Simulation summary

ordered Mg₀.₅Zn₀.₅Se, film, in (112̄0) orientation,, slab thickness ca. 8 Å, Miller indices {110} in the underlying cubic lattice, O substitution at the outermost Se positions; HSE; computed lowest direct band-gap energy E_dir 2.740 eV
α-Mg₃Bi₂; revPBE+D3(BJ) (remark: doubtful: the gap is so narrow that the bands may be crossed or inverted); computed lowest direct band-gap energy E_dir 0.077 eV
3R-MoSe₂, 2D form, 2 layers thick; HSE06@PBE; computed lowest direct band-gap energy E_dir 2.088 eV; vs experimental value: bulk MoSe2 (P63/mmc): smallest direct gap 1.55 eV (single crystal, 300 K, A exciton transition energy, exciton binding not added, piezoreflectance)
stishovite (SiO₂), (110) surface plane, 11.8 Å thin film; HSE06@PBE; computed lowest direct band-gap energy E_dir 5.944 eV; vs experimental value: bulk SiO2 (P42/mnm): optical gap 8.75 eV (single crystal, 290 K, optical absorption threshold)